DFT results

- intermetallic CrFeIr2 (No. 25), 1/1 superlattice: SevenNet-0 (machine-learned potential) compression modulus 305 GPa
- intermetallic HfPtCo4 (No. 216): SevenNet-0 (machine-learned potential) compression modulus 205 GPa
- intermetallic Cu4NiAg (No. 38): EAM (force field) compression modulus 111 GPa
- Y6AsPTe4 (P2/m), 1 + 1 superlattice: MACE-MPA-0 (machine-learned potential) compression modulus 65 GPa
- intermetallic SrNiCuAu (No. 7), 2/2 superlattice: PET-OMat-S (machine-learned potential) compression modulus 57 GPa
- Zn2C (zinc carbide) (No. 225): SevenNet-l3i5 (machine-learned potential) compression modulus 138 GPa
- Sr2Fe2As2N (No. 12): PET-OMat-S (machine-learned potential) compression modulus 60 GPa
- LaGaTeSe (No. 6), 2/2 superlattice: MACE-MPA-0 (machine-learned potential) compression modulus 46 GPa
- Cu2SiGeAs2S2 (No. 160), 1/1 superlattice: MACE-MPA-0 (machine-learned potential) compression modulus 64 GPa
- Sc2HfTl (P4/mmm): PET-OMat-S (machine-learned potential) compression modulus 66 GPa
- Nb2SnSiAs2 (No. 115), 1/1 superlattice: PET-OMat-S (machine-learned potential) compression modulus 125 GPa
- TiCo2CuAlGa (No. 26), 2/2 superlattice: PET-OMat-S (machine-learned potential) compression modulus 140 GPa
- intermetallic BaMg2Pt (No. 63): MACE-MPA-0 (machine-learned potential) compression modulus 37 GPa
- VSnO4 (vanadium tin oxide) (No. 113), 2/2 superlattice: PBEsol compression modulus 216 GPa
- intermetallic TiMnCo4Sn2 (No. 123), 1/1 superlattice: PET-OMat-S (machine-learned potential) compression modulus 156 GPa
- Ir2GaGe (Pmc21), 1 + 1 superlattice: PET-OMat-S (machine-learned potential) compression modulus 177 GPa
- intermetallic Ca2La2Zn2Al (No. 160), 4/4 superlattice: PET-OMat-S (machine-learned potential) compression modulus 31 GPa
- CrMoB (chromium molybdenum boride) (No. 127), 1/1 superlattice: PBEsol compression modulus 306 GPa
- Ca2SnPbAsP (No. 99), 1/1 superlattice: r2SCAN compression modulus 46 GPa
- δ-AuSn (No. 194): WC compression modulus 86 GPa
- intermetallic TaNbFe2Ni4 (No. 123), 1/1 superlattice: PET-OMat-S (machine-learned potential) compression modulus 183 GPa
- 3R-niobium disulfide (No. 160): rVV10 compression modulus 52 GPa [lab value: bulk modulus = 57 GPa (3-layer polytype, powder X-ray diffraction in a diamond anvil cell to 14 GPa)]
- rutile-type tungsten dioxide: PBEsol compression modulus 314 GPa
- Hf2Nb2C2SeS (No. 156), 2/2 superlattice: PET-OMAD-S (machine-learned potential) compression modulus 176 GPa
- Cu3FeS4 (copper iron sulfide) (No. 215): SevenNet-l3i5 (machine-learned potential) compression modulus 34 GPa
- MoWSiGe3 (No. 8), 2/2 superlattice: PET-MAD-S 1.6 (machine-learned potential) compression modulus 173 GPa
- HfBiSb (hafnium bismuth antimonide) (No. 129), 1/1 superlattice: PET-MAD-S 1.6 (machine-learned potential) compression modulus 84 GPa
- Ti2Pt2CuPdAu2 (P-4m2), 1 + 1 superlattice: EAM (force field) compression modulus 170 GPa
- MnNiN (P2/m), 1 + 1 superlattice: SevenNet-0 (machine-learned potential) compression modulus 175 GPa
- Ba2CuAs (Fm-3m): SevenNet-0 (machine-learned potential) compression modulus 28 GPa
- half-Heusler YbPtSb: r2SCAN compression modulus 95 GPa
- Rb2HfF4Br2 (C2/m): PET-MAD-S 1.6+D3(BJ) (machine-learned potential) compression modulus 18 GPa